Computed values

## Sr4P2ClBr (space group P2/m), Ag substituting for Sr (next to 1 Br, 2 Cl and 3 P), 1 in 16
r2SCAN meta-GGA results
computed largest eigenvalue gap in the neighborhood of the Fermi level: 1.475 eV
computed gap between the highest occupied and lowest unoccupied levels: 0.000 eV

## SrCa2As2 (space group P-3m1), Mg_Ca, site fraction 1/12
vdW-DF-cx results
computed largest eigenvalue gap in the neighborhood of the Fermi level: 1.722 eV
computed gap between the highest occupied and lowest unoccupied levels: 1.722 eV

## In2AlAsSb2 (space group I-4m2), neutral Al_i, cell size N_atoms = 30
HSE06 hybrid DFT results
computed largest eigenvalue gap in the neighborhood of the Fermi level: 0.488 eV
computed gap between the highest occupied and lowest unoccupied levels: 0.000 eV

## ilmenite-type ZnGeO3, Ta_Zn, site fraction 1/8
HSE06 hybrid DFT results
computed largest eigenvalue gap in the neighborhood of the Fermi level: 2.238 eV
computed gap between the highest occupied and lowest unoccupied levels: 0.000 eV

## YScO3 (space group R3)
HSE06 hybrid DFT results
computed largest eigenvalue gap in the neighborhood of the Fermi level: 6.076 eV
computed gap between the highest occupied and lowest unoccupied levels: 6.076 eV
experiment: YScO3 (phase not stated): band gap 5.8 eV (film, co-sputtered on Ge)

## Rb2MnF5 (space group P4/mmm), Mg_Mn, site fraction 1/4
PBE0 results
remark: doubtful
computed largest eigenvalue gap in the neighborhood of the Fermi level: 3.105 eV

## SnF3 (space group C2/c)
r2SCANh results
computed largest eigenvalue gap in the neighborhood of the Fermi level: 4.915 eV
computed gap between the highest occupied and lowest unoccupied levels: 4.915 eV

## Mg4SSe3 (space group Pmn21), Te_S, site fraction 1/8
HSE06 hybrid DFT results
computed largest eigenvalue gap in the neighborhood of the Fermi level: 3.594 eV
computed gap between the highest occupied and lowest unoccupied levels: 3.594 eV

## In3GaAs4 (space group P3m1), neutral Ga_In (site 2 of 3), cell size N_atoms = 32
CAM-B3LYP results
computed largest eigenvalue gap in the neighborhood of the Fermi level: 2.527 eV
computed gap between the highest occupied and lowest unoccupied levels: 2.527 eV
experiment: undoped In0.75Ga0.25As (alloy, F-43m): band gap 0.57 eV (12 K, band-to-band photoluminescence peak)

## NbZn7Se8 (space group Cm), close pair
r2SCAN meta-GGA results
computed largest eigenvalue gap in the neighborhood of the Fermi level: 0.713 eV
computed gap between the highest occupied and lowest unoccupied levels: 0.000 eV

## wolframite-type MgWO4 (space group P2/c), La_W, site fraction 1/8
r2SCAN meta-GGA results
remark: doubtful: the cell isn't fully relaxed
computed largest eigenvalue gap in the neighborhood of the Fermi level: 2.220 eV
computed gap between the highest occupied and lowest unoccupied levels: 0.574 eV
experiment: undoped MgWO4 (wolframite, P2/c): band gap 4.06 eV (direct, optical absorption)

## ScGaN2 (space group C2/m)
HSE06 hybrid DFT results
computed largest eigenvalue gap in the neighborhood of the Fermi level: 2.365 eV
computed gap between the highest occupied and lowest unoccupied levels: 2.365 eV

## Sc3NO3 (space group P21/m), H_O (site 3 of 3), site fraction 1/12
HSE06 hybrid DFT results
computed largest eigenvalue gap in the neighborhood of the Fermi level: 2.342 eV
computed gap between the highest occupied and lowest unoccupied levels: 0.000 eV

## HfSn2Se6 (space group P-3m1), neutral Se_Sn, cell size N_atoms = 36
HSE06+D3(BJ) results
computed largest eigenvalue gap in the neighborhood of the Fermi level: 1.208 eV
computed gap between the highest occupied and lowest unoccupied levels: 1.208 eV

## AgAlS2 (space group P3m1)
DD-RSH-CAM results
computed largest eigenvalue gap in the neighborhood of the Fermi level: 3.089 eV
computed gap between the highest occupied and lowest unoccupied levels: 3.089 eV
experiment: AgAlS2 (I-42d): band gap 3.13 eV (single crystal, room-temperature gap)

## Lu2MnSe4 (space group Fd-3m), S substituting for Se, 6.25% S
DFT (PBEsol) results
computed largest eigenvalue gap in the neighborhood of the Fermi level: 0.453 eV
computed gap between the highest occupied and lowest unoccupied levels: 0.453 eV